We ran DFT (LDA) on Mg4O5Zn (Immm, orthorhombic) ((010) plane strained biaxially by -1%) and found that its energy relative to the unstrained cell is 2.041 meV/atom and its mean in-plane stress, positive in tension is -3.638 GPa. We ran PET-OMat-S (machine-learned potential) on AsMg2Rb2Sb (P4mm, tetragonal) and found that its elastic constant C44 is 10.35 GPa, its Poisson's ratio (Hill average) is 0.227, its longitudinal speed of sound in a polycrystal is 3.297 km/s, its transverse speed of sound in a polycrystal is 1.959 km/s and its elastic Debye temperature is 202.9 K. When Ba2InSi3 (Cm, monoclinic) is calculated with HSEsol, the calculated band gap is 0.00 eV. We ran DFT-PBEsol on AgBrFr2I5Lu (I4mm, tetragonal) and found that its volume is 39.9 Å³ per atom. We ran DFT-r2SCAN on HfIr4TaZn2 (P4/mmm, tetragonal) and found that its resistivity from phonons at 300 K (in the basal plane) is 21.92 μΩ cm, its resistivity from phonons at 300 K (along c) is 3.814 μΩ cm, its electron-phonon coupling constant λ is 0.221 and its electrons' mean free path at 300 K is 17.49 nm. When Hf2Se4Te2W (P3m1, trigonal) is calculated with rVV10, the formation energy is -0.72 eV per atom. When SSb4SeTe4 (Pm, monoclinic) is calculated with HISS, the calculated smallest direct gap is 0.882 eV. When Al2PbS4 (I422, tetragonal) is calculated with HISS, the calculated band gap is 3.44 eV. We ran TPSSh on K5AuBi2 (R-3m) and found that its calculated smallest direct gap is 1.020 eV. When Heusler HfPd2Sn (+1.6% (001) biaxial strain, out-of-plane dimension fixed) is calculated with DFT-r2SCAN, the mean distance to the nearest neighbour is 2.871 Å, the shortest distance from Hf to its first shell of neighbours is 2.871 Å and the longest distance from Hf to its first shell of neighbours is 2.871 Å. When lead telluride (PbTe) (P63/mmc, hexagonal) ((11-20) plane strained biaxially by -2.4%) is calculated with GFN1-xTB (tight binding) (remark: without LO-TO splitting), the highest zone-center phonon frequency is 164 cm⁻¹. Experiment gives unstrained PbTe (rocksalt, Fm-3m) a highest zone-centre phonon of 25.81 cm⁻¹ (single crystal, 100 K, inelastic neutron scattering). When BaCuP (P63/mmc, hexagonal) is calculated with DFT-PBEsol, the lattice constant a is 4.122 Å, the lattice constant c is 9.135 Å, the density is 5.729 g/cm³ and the mean distance to the nearest neighbour is 2.686 Å. Measurements on it find a = 4.239 Å (X-ray diffraction). When AgAuIn2Pd (P3m1, trigonal) is calculated with DFT (LDA), the density of states within about 0.2 eV of the Fermi level is 0.375 states/eV per atom. We ran PET-MAD-S 1.6 (machine-learned potential) on Al5As3Ga2P4 (R3m, rhombohedral) and found that its formation energy is -0.62 eV per atom. When AsSb3Se2Te4 (Cm, monoclinic) is calculated with r2SCAN+D3(BJ), the mean electron effective mass is 0.51 electron masses. We ran DFT-r2SCAN on Ca8N2P2SeTe (Amm2, orthorhombic) and found that its volume is 23.4 Å³ per atom. We ran DFT-HSE06 on Be5MgS2Te4 (P3m1, trigonal) (ε_[0001] = +1.5%, uniaxial) and found that its calculated band gap is 1.36 eV. When BaGaSi (Pmmm, orthorhombic) is calculated with DFT-r2SCAN, the density is 4.870 g/cm³, the mean distance to the nearest neighbour is 2.793 Å, the lattice constant a is 4.238 Å, the lattice constant b is 5.168 Å, the lattice constant c is 7.321 Å and the mean distance from the Ba site to its 12 nearest neighbours is 3.556 Å. We ran DFT-r2SCAN on AsCu3S4 (P-43m, cubic) and found that its density of states within about 0.4 eV of the Fermi level is 0.344 states/eV per atom. We ran HISS on PtV2 (Fmmm, orthorhombic) (at the lattice parameters of V2Ni) and found that its density of states within about 0.2 eV of the Fermi level is 0.631 states/eV per atom and its mean Fermi velocity is 5.216 10⁵ m/s. We ran DFT-r2SCAN on PdRhZn2 (P4/mmm, tetragonal) (remark: doubtful) and found that its mean Fermi velocity is 8.061 10⁵ m/s. When AsClTe (P63mc, hexagonal) is calculated with r2SCAN+D3(BJ), the hole mass (harmonic mean over directions) is 0.753 m_e. We ran DFT-PBEsol on Al3InP3Sb (P3m1, trigonal) (at the lattice parameters of InGa3P3Sb) and found that its calculated smallest direct gap is 0.348 eV. When CuN2S2Sc3 (P-4m2, tetragonal) is calculated with HISS, the volume is 16.8 Å³ per atom.